r²SCAN gives magnesium cadmium silicide (MgCdSi) in P2/m, monoclinic a calculated band-gap energy of 0.0 eV.

r²SCAN predicts that AgGeF3 in Pnma, orthorhombic has a calculated band-gap energy of 3.9 eV.

r²SCAN gives LaIrCl in P-3m1 a calculated band-gap energy of 0.0 eV.

HSE06 predicts that Fe2TeI3 in P3m1, trigonal has a calculated band-gap energy of 1.5 eV.

r²SCAN predicts that manganese ruthenium selenide (MnRu2Se5) in P21, monoclinic has a calculated band-gap energy of 0.5 eV.

HSE06 gives NaNbO3 in R3c a calculated band-gap energy of 4.3 eV. As measured, NaNbO3 (Pbcm) has a band gap of 3.48 eV.

HSE06 predicts that Fe3Sc5O12 in P31m has a calculated band-gap energy of 3.0 eV.

HSE06 predicts that gadolinium yttrium ruthenium iodide (GdY3RuI5) in P1, triclinic has a calculated band-gap energy of 0.5 eV.

PBEsol predicts that intermetallic Sc2Nb3Mn9Al in Imma, orthorhombic has a calculated band-gap energy of 0.0 eV.

r²SCAN predicts that Ba2SrCa2(BO3)3Cl in C2221, orthorhombic has a calculated band-gap energy of 4.6 eV.

rev-vdW-DF2 gives S in P21 a calculated band-gap energy of 2.1 eV. Experimentally, S (native sulfur, Fddd) has a band gap of 2.6 eV (approximate).

r²SCAN predicts that HfSnO3 in R-3 has a calculated band-gap energy of 2.8 eV.

GW (G0W0@r2SCAN) predicts that RbTlI2Br2 in Pnna, orthorhombic (start: r²SCAN) has a calculated band-gap energy of 3.8 eV.

HSE06 gives cerium manganese cobalt boride (Ce2Mn3CoB12) in Pmm2, orthorhombic a calculated band-gap energy of 0.0 eV.

HSE06 predicts that barium platinum oxide (Ba2PtO2) in I4/mmm, tetragonal has a calculated band-gap energy of 1.6 eV.

r2SCAN+U predicts that LiFeP2O7 in P21, monoclinic has a calculated band-gap energy of 3.0 eV. In the lab, LiFeP2O7 (P21) shows an optical gap of 2.58 eV (single crystal, absorption edge in optical transmission).

r²SCAN gives Cu7O4(AsO4)F4 in Fdd2 a calculated band-gap energy of 0.1 eV.

PBE0 gives Mo2O5 in C2/c a calculated band-gap energy of 1.9 eV.

r2SCAN+U+rVV10 gives copper molybdenum oxide (CuMoO3) in R-3m, rhombohedral a calculated band-gap energy of 1.5 eV.

HSE06 predicts that intermetallic CsAg in Pm-3m, cubic has a calculated band-gap energy of 0.0 eV.

r²SCAN gives yttrium hafnium nitride (YHf3N5) in Cm, monoclinic a calculated band-gap energy of 2.3 eV.

r²SCAN predicts that intermetallic CaFeAl2 in Cmcm, orthorhombic has a calculated band-gap energy of 0.0 eV.

r2SCAN+rVV10 predicts that Sr5As2S2 in P21/c has a calculated band-gap energy of 1.9 eV.

r2SCAN+rVV10 predicts that Sb2S3 in P21/m (no spin) has a calculated band-gap energy of 0.9 eV. As measured, Sb2S3 (Pnma) has a band gap of 1.78 eV (298 K, direct).